First-principles data

Calculations on magnesium thioaluminate (#166) with DD-r²SCANH yield a calculated electronic band gap of 3.8 eV. Measurements on MgAl2S4 (Pnma) find a band gap of 4.33 eV (single crystal, 13 K, optical absorption).

Calculations on SrZn3Ag2 (#191) (in the unit cell of SrAu3Ag2) with PBEsol yield a calculated electronic band gap of 0.0 eV.

With HSE06, we obtain for Zr3Si4C7 (#160) a calculated electronic band gap of 1.4 eV.

Calculations on 1T-HfS2 (P-3m1) (+1.2% shear strain between [1-100] and [11-20]) with DD-RSH-CAM yield a calculated electronic band gap of 1.8 eV. When unstrained HfS2 (P-3m1) is measured, the band gap is 2.0 eV (indirect).